Simulation summary

crystal	symmetry	system	theory	remark	result	experiment
Ca2La4Sn2ON	I4/mmm	-	DFT-PBEsol	-	compression modulus 71 GPa	-
Nb5W2	R-3m, #166	-	r2SCAN+SOC	-	DOS near E_F (about ±0.2 eV) 1.041 states/eV per atom	-
Ni3CuAl2	P4/mmm	-	DFT-HSE06	-	formation energy -0.48 eV/atom	-
Al2La2SSe3	Pm, #6	-	DFT-r2SCAN	-	static dielectric constant 36.0	-
AsGaInP	P-4m2, #115	uniaxially strained by +1.5% along [001]	PET-OMat-S (machine-learned potential)	without LO-TO splitting	highest optical phonon frequency at Γ 325 cm^-1	-
LiNOSn	R3m, #160	-	DFT-PBEsol	-	calculated bandgap 0.92 eV	-
AgAl2Ti	P-6m2, #187	-	DFT-PBEsol	-	volume per atom 16.0 A^3/atom	-
Al3Ru2	I4/mmm, #139	(110) biaxial strain, ε = -4.5%	PET-MAD-S 1.6 (machine-learned potential)	-	strain energy per atom 74.99 meV/atom; average of the two in-plane principal stresses (tension taken as positive) -21.61 GPa	-
Bi2SnZn	R3m, #160	-	DFT-PBEsol	-	DOS near E_F (about ±0.2 eV) 0.159 states/eV per atom; average v_F 6.164 10⁵ m/s	-
ordered In0.5Al0.5	P2_1/m, #11	at the lattice parameters of InSn	DFT-PBEsol	-	DOS near E_F (about ±0.2 eV) 0.476 states/eV per atom; average v_F 10.45 10⁵ m/s; direction-averaged ω_p 9.323 eV; orientation-averaged ρλ product 7.580 10⁻¹⁶ Ω m²	-
BaMgHg2Al2	P-3m1	-	r2SCAN+SOC	-	volume per atom 24.7 A^3/atom	-
Ag3Al4CuTa4	P2/m, #10	-	MACE-MPA-0 (machine-learned potential)	-	G_Hill 80.35 GPa; polycrystalline Young's modulus (Hill) 207.0 GPa; maximum zone-centre phonon frequency ω_max of the modelled cell 423.9 cm^-1; mixing energy relative to TaCuAl and TaAgAl in the Imma structure 7.858 meV/atom; Poisson's ratio from the Hill-averaged bulk and shear moduli 0.288; longitudinal wave velocity of the polycrystalline aggregate 5.045 km s⁻¹	-
Zn2Al	C2/m	on the lattice of Au2Al	DFT-r2SCAN	-	lowest zone-center optical phonon frequency (negative if imaginary) 45.44 cm^-1	-
indium sesquioxide (In2O3)	P6_3/mmc, #194	-	SevenNet-l3i5 (machine-learned potential)	-	volume per atom 14.0 A^3/atom	In2O3 (R-3c): volume = 12.61 Å³/atom (diffraction)
CaGe2Si2	P6_3/mmc, #194	-	DFT-HSE06	doubtful: it includes the strain energy of another functional's geometry	formation energy -0.02 eV/atom	-
LaPtSn3	I4mm	-	PET-OMAD-S (machine-learned potential)	-	formation energy -0.67 eV/atom	-
AlGa3NSb3	Pmm2, #25	-	DFT-HSE06	-	formation energy -0.12 eV/atom	-
ordered Ge0.8Sn0.2	R3m, #160	-	GFN1-xTB (tight binding)	-	volume per atom 25.8 A^3/atom	-
CoCu2Ni3	P3m1, #156	-	DFT-r2SCAN	-	DOS near E_F (about ±0.2 eV) 0.851 states/eV per atom; DOS spin polarization near E_F -64.64 %; largest on-site spin moment 1.976 μB	-
ordered In0.8Ga0.2N	R3m, #160	-	PET-MAD-S 1.6 (machine-learned potential)	-	G_Hill 58.11 GPa; polycrystalline Young's modulus (Hill) 153.8 GPa; elastic stiffness constant C11 239.7 GPa; elastic stiffness constant C12 103.2 GPa; elastic stiffness constant C13 85.38 GPa; elastic stiffness constant C33 281.4 GPa	-
ScTiW4	F-43m, #216	-	DFT-PBEsol	without LO-TO splitting	highest optical phonon frequency at Γ 277 cm^-1	-
rhombohedral lanthanum iron oxide	-	uniaxially strained by -3% along [0001]	r2SCAN-L	-	magnetic moment 0.78 μ_B/atom	unstrained LaFeO3 (orthorhombic perovskite, Pnma): saturation moment per atom = 0.0088 μB (single crystal, in a saturating field, weak ferromagnetic moment of canted antiferromagnet)
BaHInSi	P3m1, #156	-	DFT-r2SCAN	-	volume per atom 23.4 A^3/atom	-
H6LuNaRu	F-43m, #216	-	r2SCAN+SOC	doubtful	hole effective mass (harmonic mean over directions) 6.506 m_e	-
HKSe	R3m, #160	-	HSE03	-	elastic stiffness constant C13 7.90 GPa; elastic stiffness constant C33 16.44 GPa; elastic stiffness constant C44 8.59 GPa; Poisson's ratio from the Hill-averaged bulk and shear moduli 0.330; longitudinal wave velocity of the polycrystalline aggregate 2.792 km s⁻¹; transverse wave speed c_T in a polycrystalline solid 1.405 km s⁻¹	-
Al2NP	Pmn2_1, #31	(001) biaxial strain, ε = -1%	DFT-r2SCAN	-	lowest zone-center optical phonon frequency (negative if imaginary) 107.5 cm^-1; mean phonon thermal conductivity κ_ph at a temperature of 300 K 40.24 W/(m·K); mean κ_lat of the monoisotopic crystal at T = 300 K 40.25 W/(m·K)	-
ordered HfSi0.75Ge0.25	Pm, #6	-	PET-OMat-S (machine-learned potential)	-	formation energy -0.76 eV/atom	-
γ-tellurium(IV) oxide	-	+1.5% shear, axes [010] and [001]	HISS	-	calculated bandgap 4.85 eV	unstrained TeO2 (P41212): band gap = 3.58 eV (powder, 295 K, diffuse reflectance)
Al4ScW2	I4/mmm, #139	-	DFT-r2SCAN	-	phonon-limited basal-plane resistivity at 300 K 15.43 μΩ-cm; phonon resistivity ρ_ph parallel to c at T = 300 K 30.27 μΩ-cm; electron-phonon coupling parameter 0.255; electron mean free path at 300 K 9.360 nm	-
AgW3	Cmmm, #65	-	DFT-PBEsol	-	lowest zone-center optical phonon frequency (negative if imaginary) 14.28 cm^-1	-
Hf2Se4TaTe2	P3m1, #156	-	DFT (LDA)	-	DOS near E_F (about ±0.2 eV) 0.396 states/eV per atom	-
3C-SiC	F-43m	+0.75% shear strain between [110] and [001]	DFT-r2SCAN	-	average nearest-neighbor distance ⟨d_NN⟩ 1.882 Å; shortest C–neighbor distance in the first coordination shell 1.882 Å; largest C–ligand distance in the first coordination shell 1.891 Å	-